DFT results

## MoMn₂Al (Fm3̄m), -4.5% biaxial strain in (001), no Poisson relaxation
r2SCAN meta-GGA results
remark: doubtful; without LO-TO splitting
highest Γ-point phonon frequency: 362 cm⁻¹

## AgPdAu6 (I4/mmm)
PET-MAD-S 1.6 (machine-learned potential) results
remark: without LO-TO splitting
highest Γ-point phonon frequency: 154 cm⁻¹

## La₂PtPdP₂ (P6̄m2), +2% biaxial strain parallel to (0001)
HSE06 hybrid DFT results
remark: without LO-TO splitting
highest Γ-point phonon frequency: 251 cm⁻¹

## Fr₂NaBiH₂F₄ (I4/mmm)
r2SCAN meta-GGA results
remark: without LO-TO splitting
highest Γ-point phonon frequency: 1192 cm⁻¹

## cubic perovskite strontium ferrate(IV) (Pm3̄m)
HISS results
remark: without LO-TO splitting
highest Γ-point phonon frequency: 553 cm⁻¹
observed: highest zone-centre phonon 559 cm⁻¹ (cubic perovskite, 300 K, far-infrared ellipsometry)

## chalcostibite CuSbS2 (Pnma), -2.4% biaxial strain in the (001) plane, other dimensions held
HSE06 hybrid DFT results
remark: without LO-TO splitting
highest Γ-point phonon frequency: 365 cm⁻¹
observed: CuSbS2 (orthorhombic chalcostibite, Pnma): highest zone-centre phonon 332 cm⁻¹ (film, Raman spectroscopy)

## PdAg₇ (Fm3̄m)
DFT (PBEsol) results
remark: without LO-TO splitting
highest Γ-point phonon frequency: 188 cm⁻¹

## LiSr2AgO4 (P4/mmm), +1.5% uniaxial strain along [001]
r2SCAN meta-GGA results
remark: without LO-TO splitting
highest Γ-point phonon frequency: 587 cm⁻¹

## PtAu₂ (C2/m), ε_[100] = +2.4%, uniaxial
r2SCAN meta-GGA results
remark: without LO-TO splitting
highest Γ-point phonon frequency: 154 cm⁻¹

## ordered MgS₀.₈Te₀.₂ (I4̄m2), +2% biaxial strain parallel to (001)
r²SCAN+D3(BJ)-ATM results
remark: without LO-TO splitting
highest Γ-point phonon frequency: 379 cm⁻¹

## KIF2 (P63/mmc), +3% biaxial strain in the (10-10) plane, other dimensions held
LDA+SOC results
remark: without LO-TO splitting
highest Γ-point phonon frequency: 465 cm⁻¹

## ordered Ge₀.₃₇₅Si₀.₆₂₅ (R3m)
MACE-MPA-0 (machine-learned potential) results
remark: without LO-TO splitting
highest Γ-point phonon frequency: 396 cm⁻¹

## ordered PbSnS₁.₅Se₀.₅ (R3̄m), uniaxial ε_[0001] = -4.5%, ε_⊥ = 0
r2SCAN meta-GGA results
remark: without LO-TO splitting
highest Γ-point phonon frequency: 242 cm⁻¹

## Ga₂NAs (P4̄m2), at the lattice parameters of Ga₂NP
DFT (PBEsol) results
remark: without LO-TO splitting
highest Γ-point phonon frequency: 558 cm⁻¹

## TaIrRhZn (I4̄m2), uniaxial ε_[001] = +1.5%, ε_⊥ = 0
DFT (PBEsol) results
remark: without LO-TO splitting
highest Γ-point phonon frequency: 198 cm⁻¹

## LuSbCl₆ (C2)
r²SCAN+D3(BJ) results
remark: without LO-TO splitting
highest Γ-point phonon frequency: 265 cm⁻¹

## YScCdAg (F-43m)
DFT (PBEsol) results
remark: without LO-TO splitting
highest Γ-point phonon frequency: 169 cm⁻¹

## SrHfN₂ (P4/nmm)
DFT (PBEsol) results
remark: without LO-TO splitting
highest Γ-point phonon frequency: 737 cm⁻¹

## zinc germanium phosphide (P4̄m2)
r2SCAN meta-GGA results
remark: without LO-TO splitting
highest Γ-point phonon frequency: 379 cm⁻¹
observed: ZnGeP2 (I-42d): highest zone-centre phonon 399 cm⁻¹ (optical phonon spectroscopy)

## In₂NBi (P4/nmm)
r2SCAN meta-GGA results
remark: without LO-TO splitting
highest Γ-point phonon frequency: 450 cm⁻¹

## TeBr₃ (Cm), under 0.5 GPa
r²SCAN+D3(BJ) results
remark: without LO-TO splitting
highest Γ-point phonon frequency: 228 cm⁻¹

## Ba2YAsO6 (Fm-3m)
DFT (PBEsol) results
remark: without LO-TO splitting
highest Γ-point phonon frequency: 733 cm⁻¹

## Ga3AlSb2As2 (Fmm2)
DFT (PBEsol) results
remark: without LO-TO splitting
highest Γ-point phonon frequency: 328 cm⁻¹

## Cu₂CdSiSSe₃ (Cm), ε_[100] = +0.8%, uniaxial
PBE0 results
remark: without LO-TO splitting
highest Γ-point phonon frequency: 477 cm⁻¹